Simulation summary

PET-OMat-S (machine-learned potential) predicts that orthorhombic GeHfRu [Ima2, #46] has a frequency of the lowest Γ-point optical mode (negative values denote imaginary frequencies) of 11.36 cm^-1.
OFR2 gives Sr5CaHg4 [P4/mmm] a D(E) averaged from about 0.2 eV below to about 0.2 eV above E_F of 0.775 states/eV per atom.
LC-ωPBE gives chalcopyrite As2CdGe ((110) biaxial strain, ε = +1.5%) a calculated lowest direct bandgap of 4.529 eV. When unstrained As2CdGe (I-42d) is measured, the band gap is 0.57 eV.
rev-vdW-DF2 predicts that monoclinic Al2Cu2Se3Te [Pm, #6] has a ΔH_f of -0.40 eV/atom.